First-principles data

When O4 Sn1 Zr1 (Pmn21, orthorhombic) is calculated with GGA-PBE, the crystal density is 5.891 g/cm3, the mean nearest-neighbour distance is 2.096 Å, the a-axis length is 3.252 Å, the cell parameter along the b axis is 9.744 Å, the lattice constant c is 4.874 Å and the mean Zr-site bond distance (CN = 6) is 2.114 Å. When As2 Ta1 (I4/mmm, tetragonal) is calculated with PET-MAD-S 1.6 (machine-learned potential), the stiffness matrix element C44 is 80.94 GPa, the νH is 0.208, the longitudinal sound speed in the polycrystalline material is 4.793 km s⁻¹, the S-wave velocity of the polycrystalline material is 2.912 km s⁻¹ and the Debye temperature ΘD from the average sound velocity is 374.9 K. When R8 Si (R-3) is calculated with GGA-PBEsol, the G_VRH is 60.59 GPa, the Young's modulus E in the Hill approximation is 147.1 GPa, the stiffness matrix element C11 is 178.1 GPa, the stiffness matrix element C12 is 48.30 GPa, the stiffness matrix element C13 is 44.41 GPa and the stiffness matrix element C33 is 144.0 GPa. When Si (Fd-3m) is measured, the shear modulus is 68.1 GPa (Voigt average of single-crystal constants). When Si (phase not stated) is measured, the Young's modulus is 160 GPa (polycrystal, microscale structure). When Ag1 Ga1 O1 Se1 (R3m, rhombohedral) (with the lattice vectors of AgGaOS) is calculated with LDA, the mean nearest-neighbour distance is 2.278 Å and the mean Se-site bond distance (CN = 6) is 2.560 Å. We ran PET-MAD-S 1.6 (machine-learned potential) on SnSi3Ge4 (P-4m2) (-0.8% uniaxial strain along [001]) and found that its atomic volume is 23 A^3/atom. We ran LDA on Co1 Ge1 Ni1 Si1 (P4mm, tetragonal) (biaxially strained by +3% in the (100) plane) and found that its DOS near EF (about ±0.2 eV) is 0.497 states/eV per atom, its average electron speed at the Fermi level is 3.331 10⁵ m/s, its energy difference ΔE with respect to the unstrained lattice is 8.352 meV atom⁻¹ and its average in-plane stress (tensile positive) is 3.494 GPa. When rock-salt CaTe (Fm-3m) (+2% uniaxial strain along [001], other dimensions held) is calculated with GGA-PBEsol, the lowest optical phonon frequency at Γ (imaginary shown as negative) is 138.6 cm⁻¹. We ran r²SCAN on Cu2 Ga1 O4 Sc1 (P-3m1, trigonal) and found that its compression modulus is 159 GPa. When Ba2 In1 O6 Sb1 (P4/mmm, tetragonal) is calculated with PET-MAD-S 1.6 (machine-learned potential), the G_VRH is 80.87 GPa, the Young's modulus E in the Hill approximation is 201.6 GPa, the stiffness matrix element C11 is 274.9 GPa, the stiffness matrix element C12 is 77.24 GPa, the stiffness matrix element C13 is 70.45 GPa and the stiffness matrix element C33 is 215.3 GPa. When Mn1 O6 Sr2 Ti1 (Fm-3m, cubic) is calculated with PBE+U (remark: not the ground state), the maximum site-projected spin moment is 2.768 μ_B. When Pt2SbAs (P-6m2) (+2% biaxial strain in the (0001) plane) is calculated with r²SCAN, the average electron speed at the Fermi level is 7.639 10⁵ m/s. We ran GGA-PBEsol on Cr1 Na1 Se2 (R-3m, rhombohedral) (uniaxial strain ∥ [1-100]: +1.5%) and found that its atomic volume is 20 A^3/atom. Experimentally, unstrained Cr1 Na1 Se2 (R-3m) has a volume of 20.34 Å³/atom (4 K, diffraction). When Si3CO8 (C2) (-1.5% biaxial strain in the (001) plane) is calculated with PBE+D3, the CBM effective mass is 0.62 m_e. We ran GGA-PBEsol on O6 Ru1 Sr2 Ti1 (I4/m, tetragonal) (biaxially strained by +0.8% in the (001) plane) (remark: doubtful) and found that its average in-plane stress (tensile positive) is 2.961 GPa and its electron spin polarization in an energy window around EF is -41.07 %. We ran GGA-PBEsol on Rh5B4 (P63/mmc) (-2% uniaxial strain along [11-20]) and found that its a-axis length is 3.304 Å, its lattice constant c is 20.38 Å, its crystal density is 9.727 g/cm3, its mean nearest-neighbour distance is 2.105 Å, its d_min(Rh–first shell) is 2.054 Å and its largest Rh–ligand distance in the first coordination shell is 2.296 Å. As measured, unstrained Rh5B4 (hexagonal, P63/mmc) has a = 3.306, c = 20.394 Å and a density of 9.6 g/cm³ (theoretical density from lattice). When Lu1 Ni2 Si2 (I4/mmm, tetragonal) is calculated with optB88-vdW (remark: without LO-TO splitting), the maximum zone-center phonon frequency (no LO-TO splitting) is 422 cm⁻¹. When Pd3 Pt3 Si2 (Pmmm, orthorhombic) is calculated with GGA-PBE, the atomic volume is 15 A^3/atom. When Au (Fm-3m) (-0.8% biaxial strain in the (001) plane) is calculated with PET-OMAD-S (machine-learned potential), the energy difference ΔE with respect to the unstrained lattice is 0.469 meV atom⁻¹ and the average in-plane stress (tensile positive) is -0.583 GPa. When Ba1 Ge1 (Cmcm, orthorhombic) (with the lattice vectors of BaPb) is calculated with GGA-PBEsol, the mean nearest-neighbour distance is 3.206 Å and the mean Ge-site bond distance (CN = 2) is 2.846 Å. When As1 B1 In1 Sb1 (Pmm2, orthorhombic) is calculated with LDA (remark: doubtful: it includes the strain energy of another functional's geometry), the formation energy per atom is 0.3 eV/atom. We ran r²SCAN on Au2 Ti1 (I4/mmm, tetragonal) (biaxially strained by +1.6% in the (001) plane) and found that its magnetic moment is 0.2 μB per atom. We ran GGA-PBE on Hf2 N4 Nb1 Ti1 (P2/m, monoclinic) and found that its atomic volume is 11 A^3/atom. We ran GGA-PBE on Hf3 Nb4 (Fmm2, orthorhombic) (under uniaxial strain of -1.5% in the [010] direction, other dimensions fixed) and found that its mean nearest-neighbour distance is 2.838 Å, its d_min(Nb–first shell) is 2.750 Å and its largest Nb–ligand distance in the first coordination shell is 3.444 Å. When Ag3 Cu3 N2 (P-4m2, tetragonal) (uniaxial strain ∥ [110]: +1.5%) is calculated with HSE06+D3(BJ), the theoretical bandgap energy is 1.3 eV.